formula & space group & theory & result & experiment \\
\hline
K2NiAs2 & Cmcm & mBJ & calculated Eg^dir − Eg (mBJ) 0.06 eV & - \\
NaMn2O4 & R3m & DFT-PBE & cell volume per atom 11.9 Å³/atom & - \\
Cs4GeSi3 & Cc & DFT (r2SCAN) & E_form -0.19 eV/atom & - \\
Cs8I7 & Fm-3m & DFT (r2SCAN) & highest magnetic moment on any atom 0.02 Bohr magnetons & - \\
K3CuGe4 & Pmmn & DFT-PBE & crystal density 3.24 g/cc; crystal binding energy relative to isolated atoms 2.84 eV/atom & - \\
CuBS2 & Pna21 & HSEsol & cell volume per atom 13.9 Å³/atom & - \\
MgPtSi & Imm2 & DFT (r2SCAN) & net magnetic moment μ 0.00 μ_B/atom & - \\
Mn2CrO6 & Cm & r2SCAN+U & net magnetic moment μ 0.00 μ_B/atom & - \\
Li4Fe5MoO10 & P-1 & r2SCAN+U & cell volume per atom 9.6 Å³/atom & - \\
Cs2NaLaAs2 & Ibam & DFT (r2SCAN) & crystal density 4.14 g/cc; energy relative to competing phases 1 meV/atom; crystal binding energy relative to isolated atoms 2.94 eV/atom & - \\
AgVO3 (silver metavanadate) & C2/c & DFT-PBE & cell volume per atom 16.1 Å³/atom & volume = 14.08 Å³/atom (diffraction) \\
Mg(BF4)I & P42/mbc & DFT (r2SCAN) & crystal density 3.26 g/cc; energy relative to competing phases 35 meV/atom; crystal binding energy relative to isolated atoms 4.62 eV/atom & - \\
KFe3O4 & I-42d & r2SCAN+U & highest magnetic moment on any atom 3.71 Bohr magnetons; saturation magnetisation μ_0M_s 0.00 T; energetic preference for ferromagnetism over the lowest-lying alternative ordering -170 meV per magnetic atom & - \\
NaZnBO3 & C2/c & hybrid DFT (HSE06) & net magnetic moment μ 0.00 μ_B/atom & - \\
W7Al2 & P-3m1 & DFT (r2SCAN) & G-modulus 101 GPa; E 268 GPa & - \\
CoV2O6 (cobalt metavanadate) & I4/mmm & r2SCAN+U & crystal density 1.74 g/cc & - \\
K2SiO3 (potassium metasilicate) & C2/m & r2SCAN+rVV10 & E_form -2.45 eV/atom & K2SiO3 (phase not stated): formation enthalpy = -1548.1 kJ/mol (single crystal, 298.15 K, HF solution calorimetry) \\
BaTe2 (barium ditelluride) & Pa-3 & DFT (r2SCAN) & net magnetic moment μ 0.00 μ_B/atom & - \\
Ba4PbBiO8 & C2/m & DFT (r2SCAN) & net magnetic moment μ 0.00 μ_B/atom & - \\
MnTcI6 & P-62m & r2SCAN+U+rVV10 & crystal density 5.22 g/cc; energy relative to competing phases 38 meV/atom & - \\
TlBF4 (thallium tetrafluoroborate) & I41/amd & hybrid DFT (HSE06) & cell volume per atom 16.2 Å³/atom & TlBF4 (Pnma): volume = 16.17 Å³/atom (diffraction) \\
α-eucryptite (LiAlSiO4) & R3 & DFT (r2SCAN) & electronic part of the relative permittivity at the r²SCAN level 2.48 & - \\
Ti2MnCo2Ga & R-3m & DFT (r2SCAN) & E_form -0.28 eV/atom & - \\
BaSb & P-6m2 & r2SCAN+rVV10 & E_form -1.20 eV/atom & - \\
Hg2As2O3 & I213 & HSE06+D3 & E_form -0.71 eV/atom & - \\
AgSbF6 (silver hexafluoroantimonate) & R-3 & r2SCAN+rVV10 & net magnetic moment μ 0.00 μ_B/atom & - \\
Ag3Co2F7 & Fmm2 & r2SCAN+U & E_form -1.73 eV/atom & - \\
KY(SO4)2 & C2/m & hybrid DFT (HSE06) & cell volume per atom 16.6 Å³/atom & - \\
Ti6O11(OH)2 & C2/m & r2SCAN+rVV10 & crystal density 3.29 g/cc; energy relative to competing phases 52 meV/atom; crystal binding energy relative to isolated atoms 6.39 eV/atom & - \\
Cs2VCl5 & P4/mmm & r2SCAN+U+rVV10 & crystal density 3.18 g/cc & - \\
TiGe2O6 & C2 & DFT-PBE & crystal density 3.31 g/cc; energy relative to competing phases 19 meV/atom; crystal binding energy relative to isolated atoms 5.56 eV/atom & - \\
cubic perovskite cesium calcium fluoride & - & an optimally tuned hybrid (PBE-based, with a spin-orbit correction) & calculated band gap indirectness (E_dir − Eg) from the optimally tuned hybrid 0.00 eV & - \\